DFT results

Compound & Symmetry & System & Theory & Remark & Result & observed \\
\hline
AlGaSc2N4 & C2/m, #12 & neutral Al_Sc, 32-atom cell & DD-r2SCANH & - & computed maximum bandgap in the neighbourhood of the Fermi energy 2.756 eV; computed gap between the highest occupied and lowest unoccupied levels 2.756 eV & - \\
AgHS & C2/m & neutral O interstitial, 24-atom cell & MVS & - & computed maximum bandgap in the neighbourhood of the Fermi energy 1.460 eV; computed gap between the highest occupied and lowest unoccupied levels 1.460 eV & - \\
Cd8STe7 & Amm2, #38 & Se_Te (site 4 of 4), 1 in 14 & DFT (PBEsol) & - & computed maximum bandgap in the neighbourhood of the Fermi energy 0.508 eV; computed gap between the highest occupied and lowest unoccupied levels 0.508 eV & - \\
Sn2TiZrSe8 & P3m1, #156 & - & r2SCAN0+SOC & - & computed maximum bandgap in the neighbourhood of the Fermi energy 1.491 eV; computed gap between the highest occupied and lowest unoccupied levels 1.491 eV & - \\
BaPt2P3 & P21/c & - & hybrid DFT (HSE06) & - & computed maximum bandgap in the neighbourhood of the Fermi energy 0.494 eV; computed gap between the highest occupied and lowest unoccupied levels 0.494 eV & - \\
argutite (GeO2) & - & Mo_Ge, 1 in 8 & hybrid DFT (HSE06) & - & computed maximum bandgap in the neighbourhood of the Fermi energy 1.775 eV; computed gap between the highest occupied and lowest unoccupied levels 1.775 eV; net spin magnetization integrated over the cell 2 Bohr magnetons & undoped GeO2 (rutile, P42/mnm): band gap = 4.68 eV (10 K, optical absorption) \\
PbK2SeTe & P21/m, #11 & neutral Te_Se, 40-atom cell & optB86b-vdW & - & computed maximum bandgap in the neighbourhood of the Fermi energy 1.071 eV; computed gap between the highest occupied and lowest unoccupied levels 1.071 eV & - \\
AlIn7Sb8 & Amm2, #38 & - & hybrid DFT (HSE06) & - & computed maximum bandgap in the neighbourhood of the Fermi energy 0.492 eV; computed gap between the highest occupied and lowest unoccupied levels 0.492 eV & - \\
Al2Ga4P3As3 & P-4m2, #115 & Se_P (next to 4 Ga), 16.7% Se & hybrid DFT (HSE06) & - & computed maximum bandgap in the neighbourhood of the Fermi energy 1.785 eV; computed gap between the highest occupied and lowest unoccupied levels 0.000 eV & - \\
CdZnTe2 & P1 & Al substituting for Zn (site 1 of 3), 1 in 6 & hybrid DFT (HSE06) & - & computed maximum bandgap in the neighbourhood of the Fermi energy 1.540 eV; computed gap between the highest occupied and lowest unoccupied levels 0.000 eV & - \\
AlGa7Te3Se5 & P3m1, #156 & Cl_Se (site 2 of 5), 1 in 15 & HSE06+D3(BJ) & doubtful & computed maximum bandgap in the neighbourhood of the Fermi energy 0.682 eV; net spin magnetization integrated over the cell 1 Bohr magnetons & - \\
B2PAs & Cm, #8 & under +1.2% of biaxial strain in the (10-10) plane ({211} on the underlying cubic axes) & hybrid DFT (HSE06) & - & computed maximum bandgap in the neighbourhood of the Fermi energy 1.601 eV; computed gap between the highest occupied and lowest unoccupied levels 1.601 eV & - \\
Sr2Ti3O8 & C2/m & - & hybrid DFT (HSE06) & - & computed maximum bandgap in the neighbourhood of the Fermi energy 4.494 eV; computed gap between the highest occupied and lowest unoccupied levels 4.494 eV & - \\
InK3Br4 & I4/mmm, #139 & neutral V_Br (next to 1 In and 5 K), 32-atom cell & DFT (LDA) & - & computed maximum bandgap in the neighbourhood of the Fermi energy 2.047 eV; computed gap between the highest occupied and lowest unoccupied levels 0.260 eV & - \\
TaBa3NaO6 & R-3c, #167 & Zr_Ta, 1 in 4 & DFT (PBEsol) & - & computed maximum bandgap in the neighbourhood of the Fermi energy 3.571 eV; computed gap between the highest occupied and lowest unoccupied levels 0.000 eV & - \\
GaIn3Sc2N6 & P3m1, #156 & - & hybrid DFT (HSE06) & - & computed maximum bandgap in the neighbourhood of the Fermi energy 2.455 eV; computed gap between the highest occupied and lowest unoccupied levels 2.455 eV & - \\
CdHg2ZnS4 & P3m1 & Bi substituting for Cd, 1 in 4 & DFT (r2SCAN) & - & computed maximum bandgap in the neighbourhood of the Fermi energy 0.538 eV; computed gap between the highest occupied and lowest unoccupied levels 0.000 eV & - \\
ferroelectric NbLiO3 & - & Cu_Li, 7.14% Cu & HSEsol & - & computed maximum bandgap in the neighbourhood of the Fermi energy 2.993 eV; computed gap between the highest occupied and lowest unoccupied levels 2.993 eV & undoped NbLiO3 (trigonal, R3c): band gap = 4.2 eV (single crystal) \\
Al4As3Sb & I212121, #24 & Sn_Sb, 1 in 4 & HSEsol & - & computed maximum bandgap in the neighbourhood of the Fermi energy 0.872 eV; computed gap between the highest occupied and lowest unoccupied levels 0.000 eV; largest on-site spin moment 0.200 Bohr magnetons & - \\
ZnCdSi2P4 & I-4, #82 & - & hybrid DFT (HSE06) & - & computed maximum bandgap in the neighbourhood of the Fermi energy 2.148 eV; computed gap between the highest occupied and lowest unoccupied levels 2.148 eV & - \\
In3GaS4 & Pm & neutral S vacancy (site 4 of 4), 32-atom cell & DFT (PBEsol) & - & computed maximum bandgap in the neighbourhood of the Fermi energy 0.499 eV; computed gap between the highest occupied and lowest unoccupied levels 0.499 eV & - \\
Al3Ga5N8 & R3m, #160 & B_Ga (site 4 of 5), 20% B & GW (G₀W₀@r2SCAN) & - & computed maximum bandgap in the neighbourhood of the Fermi energy 3.522 eV; computed gap between the highest occupied and lowest unoccupied levels 3.522 eV & - \\
ZnCd2Mg3S6 & P3m1, #156 & - & r2SCAN+D4 & - & computed maximum bandgap in the neighbourhood of the Fermi energy 2.247 eV; computed gap between the highest occupied and lowest unoccupied levels 2.247 eV & - \\
In4Ga3Sb7 & R3 & neutral Sb interstitial, 28-atom cell & hybrid DFT (HSE06) & - & computed maximum bandgap in the neighbourhood of the Fermi energy 0.290 eV; computed gap between the highest occupied and lowest unoccupied levels 0.000 eV & - \\
Sn2Tl2S3 & C2/c, #15 & - & hybrid DFT (HSE06) & - & computed maximum bandgap in the neighbourhood of the Fermi energy 1.276 eV; computed gap between the highest occupied and lowest unoccupied levels 1.276 eV & - \\
Zn5Cd3S6Te2 & P3m1, #156 & - & hybrid DFT (HSE06) & - & computed maximum bandgap in the neighbourhood of the Fermi energy 1.212 eV; computed gap between the highest occupied and lowest unoccupied levels 1.212 eV & - \\
V2CaO5 & Pmmn, #59 & - & SCAN0 & not the ground state & computed maximum bandgap in the neighbourhood of the Fermi energy 4.464 eV; computed gap between the highest occupied and lowest unoccupied levels 4.464 eV; largest on-site spin moment 1.024 Bohr magnetons & - \\
VCsN2 & Fd-3m, #227 & neutral Cs_i, 32-atom cell & vdW-DF & - & computed maximum bandgap in the neighbourhood of the Fermi energy 0.570 eV; computed gap between the highest occupied and lowest unoccupied levels 0.000 eV & - \\
BiLuO3 & Pnma, #62 & Sb_Bi, 25% Sb & r2SCAN+SOC & - & computed maximum bandgap in the neighbourhood of the Fermi energy 2.808 eV; computed gap between the highest occupied and lowest unoccupied levels 2.808 eV & - \\
ThNa2Rb2O4 & C2/m, #12 & Ca_Na, 1 in 6 & hybrid DFT (HSE06) & - & computed maximum bandgap in the neighbourhood of the Fermi energy 2.820 eV; computed gap between the highest occupied and lowest unoccupied levels 0.000 eV & - \\
K2FrAs & Fm-3m, #225 & - & hybrid DFT (HSE06) & - & computed maximum bandgap in the neighbourhood of the Fermi energy 1.063 eV; computed gap between the highest occupied and lowest unoccupied levels 1.063 eV & - \\
stannite SnCdAg2S4 & - & Bi_Sn, 1 in 4 & hybrid DFT (HSE06) & - & computed maximum bandgap in the neighbourhood of the Fermi energy 0.823 eV; computed gap between the highest occupied and lowest unoccupied levels 0.000 eV & - \\